Formula & Space group & System & Functional & Result & experiment \\
\hline
HfGeO4 & I41/a & - & a fit to the RPA's screening (on r²SCAN's bands) & screening parameter μ 1.52 Å⁻¹ & - \\
monoclinic Cs₃BP₂ & C2/c & - & HSE06+D3 & ΔE_f -0.51 eV atom⁻¹ & - \\
ScNb2Al4 & I4/mmm & (001) surface & DFT-PBEsol & γ_surf 2.05 J m⁻² & - \\
TiTa3C4 & Pm-3m & - & DFT (r2SCAN) & total magnetic moment per atom 0.00 μB/atom & - \\
hexagonal Tl₅Ho₄(303̄4) surface & P6₃/mcm & - & DFT (r2SCAN) & γ_surf 0.92 J m⁻² & - \\
tetragonal Nb₂MgO₆ & P4₂/mnm & - & hybrid DFT (HSE06) & computed minimum vertical gap between the valence and conduction bands 3.66 eV; computed band gap in the presence of spin-orbit coupling 3.63 eV; ρ_calc 4.99 g/cc; decomposition energy ΔE_d (compound minus competing phases) 36 meV per atom & Nb2MgO6 (Pbcn): optical gap = 4.2 eV (single crystal, 15 K, optical absorption edge); Nb2MgO6 (magnocolumbite, Pbcn): density = 4.99 g/cm³ \\
schafarzikite (FeSb₂O₄) & - & - & r²SCAN+U & total magnetic moment per atom 0.00 μB/atom & - \\
tetragonal ZnBeSi₂P₄ & I4̄ & - & HSE06 with spin-orbit coupling where it matters, averaged at 300 K, over all directions & HSE06 mean hole effective mass m_h* 0.53 m0 & - \\
monoclinic GaNi₆Fe₃ & P2₁/m & - & DFT (r2SCAN) & maximum local moment m_max 3.09 Bohr magnetons; magnetization 1.27 T; Fermi-level spin polarization magnitude 48 %; magnetic energy difference ΔE = E_other − E_FM (lowest-energy other order) 15 meV per magnetic atom & - \\
monoclinic Bi₂AsS₂(201̄) surface & C2/m & - & r²SCAN+D4 & ionisation energy 4.24 eV & - \\
Ca7Sc16RhSe32 & P-1 & - & HSEsol & mean atomic volume 24.3 A^3/atom & - \\
cubic Ga₂Pd₆La₃(110) surface & Im3̄m & - & DFT (r2SCAN) & γ_surf 1.09 J m⁻² & - \\